Simulation summary

| formula | space group | functional | remark | result | experimental value |
|---|---|---|---|---|---|
| LiFeSnO4 | I-4m2 | SevenNet-0 (machine-learned potential) | - | Voigt–Reuss–Hill shear modulus 35.74 GPa; Young's modulus (Voigt–Reuss–Hill average) 96.75 GPa; highest Γ-point phonon frequency of the simulation cell 658.1 cm-1; Poisson's ratio from the Hill-averaged bulk and shear moduli 0.354; aggregate compressional wave velocity V_P 5.622 km/s; transverse elastic wave velocity in the polycrystal 2.675 km/s | - |
| Ga5AlN6 | Cm | PET-OMAD-S (machine-learned potential) | - | Voigt–Reuss–Hill shear modulus 103.4 GPa; Young's modulus (Voigt–Reuss–Hill average) 261.4 GPa; Poisson's ratio from the Hill-averaged bulk and shear moduli 0.265; Vickers hardness H_V from an empirical formula 15.61 GPa; aggregate compressional wave velocity V_P 7.549 km/s; transverse elastic wave velocity in the polycrystal 4.271 km/s | - |
| geikielite (MgTiO3) | R-3 | r²SCAN+D3(BJ) | - | Voigt–Reuss–Hill shear modulus 97.61 GPa; Young's modulus (Voigt–Reuss–Hill average) 248.8 GPa; elastic constant C11 352.1 GPa; elastic constant C12 149.8 GPa; elastic constant C13 95.61 GPa | - |
| Si3P4 | P63 | DFT (PBE) | - | Voigt–Reuss–Hill shear modulus 33.78 GPa; Young's modulus (Voigt–Reuss–Hill average) 87.80 GPa; relative energy vs. the I-43d polymorph 13.42 meV per atom; Poisson's ratio from the Hill-averaged bulk and shear moduli 0.300; aggregate compressional wave velocity V_P 7.204 km/s | - |
| MgAgP | P-62m | PET-OMat-S (machine-learned potential) | - | Voigt–Reuss–Hill shear modulus 18.85 GPa; Young's modulus (Voigt–Reuss–Hill average) 52.39 GPa; elastic constant C11 117.9 GPa; elastic constant C12 79.42 GPa; elastic constant C13 49.73 GPa; elastic constant C33 122.5 GPa | - |
| ScNiP | F-43m | DFT (PBEsol) | - | Voigt–Reuss–Hill shear modulus 76.92 GPa; Young's modulus (Voigt–Reuss–Hill average) 195.6 GPa; elastic constant C11 241.4 GPa; elastic constant C12 93.12 GPa; elastic constant C44 78.84 GPa | - |
| Ga4Te2SeS | P3m1 | MACE-MPA-0+D3(BJ) (machine-learned potential) | - | Voigt–Reuss–Hill shear modulus 18.43 GPa; Young's modulus (Voigt–Reuss–Hill average) 46.03 GPa; elastic constant C11 68.55 GPa; elastic constant C12 20.73 GPa; elastic constant C13 13.62 GPa; elastic constant C33 47.93 GPa | - |
| Hg2SSe | P3m1 | DFT-LDA | doubtful | Voigt–Reuss–Hill shear modulus 14.80 GPa; Young's modulus (Voigt–Reuss–Hill average) 41.02 GPa; elastic constant C11 80.26 GPa; elastic constant C12 53.42 GPa; elastic constant C13 44.33 GPa; elastic constant C33 95.78 GPa | - |
| Ta5Al2C3 | R-3m | SevenNet-l3i5 (machine-learned potential) | - | Voigt–Reuss–Hill shear modulus 77.25 GPa; Young's modulus (Voigt–Reuss–Hill average) 204.6 GPa; elastic constant C11 290.1 GPa; elastic constant C12 138.4 GPa; elastic constant C13 149.8 GPa; elastic constant C33 291.4 GPa | - |
| Mg2Si | Fm-3m | r²SCAN+SOC | - | Voigt–Reuss–Hill shear modulus 51.65 GPa; Young's modulus (Voigt–Reuss–Hill average) 119.9 GPa; elastic constant C11 129.3 GPa; elastic constant C12 23.83 GPa; elastic constant C44 50.94 GPa | shear modulus = 47.6 GPa (single crystal, isotropic average of measured single-crystal elastic constants), Young's modulus = 120 GPa (antifluorite), C11 = 121 GPa (300 K), C12 = 22 GPa (single crystal, 298 K, adiabatic), C44 = 46.4 GPa (300 K) |
| zincblende SiGe | - | GFN1-xTB (tight binding) | - | Voigt–Reuss–Hill shear modulus 39.20 GPa; Young's modulus (Voigt–Reuss–Hill average) 100.4 GPa; relative energy vs. the Cm polymorph 18.20 meV per atom | - |
| Cd3MgZn2O6 | P31m | MACE-MPA-0 (machine-learned potential) | - | Voigt–Reuss–Hill shear modulus 27.71 GPa; Young's modulus (Voigt–Reuss–Hill average) 76.18 GPa; elastic constant C11 135.4 GPa; elastic constant C12 77.22 GPa; elastic constant C13 78.91 GPa; elastic constant C33 179.7 GPa | - |